With PBEsol+U, we obtain for trigonal CeO$_3$Sr [#156] (remark: doubtful) a CBM effective mass of 7.39 m₀.

With PBEsol, we obtain for hexagonal Ag$_3$GeLa$_3$Si$_2$ [#174] (ε$_{biax}$ = -0.5% in the (0001) plane) a V/N of 21.9 A^3/atom.

With MACE-MPA-0 (machine-learned potential), we obtain for CdSnO3 [R32] an elastic stiffness coefficient c$_{44}$ of 45.90 GPa, a ν (Hill average) of 0.346, a polycrystalline P-wave velocity of 5.388 km/s, a polycrystalline shear wave velocity of 2.611 km/s and a Debye temperature derived from elastic moduli of 368.1 K. Experimentally, CdSnO3 (perovskite structure, Pnma) has a longitudinal speed of sound of 6.33 km/s (polycrystal) and a transverse speed of sound of 3.38 km/s (polycrystal).

Calculations on cubic Mn$_3$Pt [#221] with PBE (remark: not the ground state) yield a V/N of 12.1 A^3/atom. In the lab, it shows a volume of 14.08 Å³/atom (diffraction).

Calculations on WN [P63mc] (-1.2% biaxial strain in the (0001) plane) with PET-MAD-S 1.6 (machine-learned potential) yield a strain energy of 2.036 meV atom⁻¹ and a ⟨σ$_∥$⟩ (tension positive) of -2.109 GPa.

Calculations on rhombohedral AlInO$_3$ [#161] (ε$_{biax}$ = +2% in the (0001) plane) with HSE06@PBE yield a computed minimum direct energy gap of 3.561 eV.

Calculations on monoclinic Sb$_2$Sn$_3$Te$_6$ [#12] (ε$_{biax}$ = +1.5% in the (010) plane) with PET-OMAD-S (machine-learned potential) yield a strain energy of 4.185 meV atom⁻¹ and a ⟨σ$_∥$⟩ (tension positive) of 1.363 GPa.

Calculations on cubic BN [#216] with CHGNet 0.3.0 (machine-learned potential) (remark: without LO-TO splitting) yield a highest-frequency Γ mode without LO–TO splitting of 767 cm-1. In experiments on it, the highest zone-centre phonon is 1056 cm⁻¹ (zinc blende (cubic), Raman scattering).

Calculations on Hf3Zr2N5 [R-3m] (at 12 GPa) with r2SCAN yield a volume change of -3.926 %.

With RPBE, we obtain for BaFe2PbO6 [P4/mmm] (-0.8% biaxial strain in the (001) plane) (remark: doubtful) a DOS within ~0.2 eV of E$_F$ of 0.231 states/eV per atom and a spin polarization near the Fermi level of -13.17 %.

Calculations on bcc Mg with AM05 yield a DOS within ~0.2 eV of E$_F$ of 0.409 states/eV per atom, an elastic stiffness coefficient c$_{11}$ of 34.90 GPa, an elastic stiffness coefficient c$_{12}$ of 37.38 GPa and an elastic stiffness coefficient c$_{44}$ of 37.73 GPa.

Calculations on orthorhombic Fe$_2$MgO$_4$ [#63] with vdW-DF-C09 yield a net magnetic moment μ of 0.00 μ_B/atom. Measurements on Fe2MgO4 (spinel, Fd-3m) find a saturation moment per atom of 0.157 μB.

Calculations on hexagonal BaMnO$_3$ [#186] (non-spin-polarized) with PBEsol yield a V/N of 12.8 A^3/atom. Experiment gives BaMnO3 (P63/mmc) a volume of 13.54 Å³/atom (diffraction).

Calculations on cubic S$_3$TiY [#221] with PBEsol yield an a-axis lattice constant of 4.612 angstrom, a theoretical density of 3.942 g/cc and an average distance from each atom to its closest neighbor of 2.497 angstrom.

With WC, we obtain for CuZnO2 [P4/nmm] a DOS within ~0.2 eV of E$_F$ of 0.305 states/eV per atom.

Calculations on orthorhombic ordered Ta$_{0.25}$Nb$_{0.75}$N [#25] with PBE (remark: doubtful: it includes the strain energy of another functional's geometry) yield a formation enthalpy of -1.13 eV/atom.

Calculations on PdCd [P-6m2] with CHGNet 0.3.0 (machine-learned potential) yield an elastic stiffness coefficient c$_{44}$ of 15.76 GPa, a ν (Hill average) of 0.432, a polycrystalline P-wave velocity of 3.531 km/s, a polycrystalline shear wave velocity of 1.225 km/s and a Debye temperature derived from elastic moduli of 158.4 K.

Calculations on cubic spinel CuO$_4$Rh$_2$ (ε$_{biax}$ = -0.5% in the (001) plane) with revPBE yield a largest local spin magnetic moment μ$_{spin}$ of 0.002 μ_B. Experimentally, unstrained CuO4Rh2 (tetragonally distorted spinel, I41/amd) has an ordered moment of 0.56 μB (powder, for Cu, 4 K, neutron scattering).

With LDA, we obtain for B2 RuZr a DOS within ~0.2 eV of E$_F$ of 0.315 states/eV per atom and a mean Fermi velocity ⟨v$_F$⟩ of 6.538 10⁵ m/s.

With PBE, we obtain for cementite (CFe$_3$) (-2% uniaxial deformation along [001]) an a-axis lattice constant of 5.077 angstrom, a lattice constant b of 6.797 angstrom, a c lattice constant of 4.412 angstrom, a theoretical density of 7.832 g/cc, an average distance from each atom to its closest neighbor of 1.977 angstrom and a shortest C nearest-neighbour distance of 1.963 angstrom. Experimentally, CFe3 (Pnma) has a = 5.092, b = 6.741, c = 4.527 Å (diffraction, on the paper's own axes). Experimentally, unstrained CFe3 (Pnma) has a density of 7.69 g/cm³ (X-ray).

With PBEsol, we obtain for orthorhombic Ga$_5$Pb$_3$ [#21] a formation enthalpy of 0.07 eV/atom.

With PBEsol, we obtain for orthorhombic Nb$_2$O$_8$RuV [#71] (remark: doubtful) a maximum first-shell bond length around ruthenium of 2.033 angstrom.

With PBEsol, we obtain for monoclinic ordered Ga$_{1.5}$Al$_{0.5}$O$_3$ [#8] (ε$_{biax}$ = -1.5% in the (001) plane) an a-axis lattice constant of 11.97 angstrom, a lattice constant b of 2.961 angstrom, a c lattice constant of 5.829 angstrom, a theoretical density of 5.500 g/cc, an average distance from each atom to its closest neighbor of 1.849 angstrom and a shortest Ga nearest-neighbour distance of 1.827 angstrom.

With PBE+U, we obtain for tetragonal F$_6$Fe$_4$Hg$_3$O$_6$ [#121] a largest local spin magnetic moment μ$_{spin}$ of 4.090 μ_B.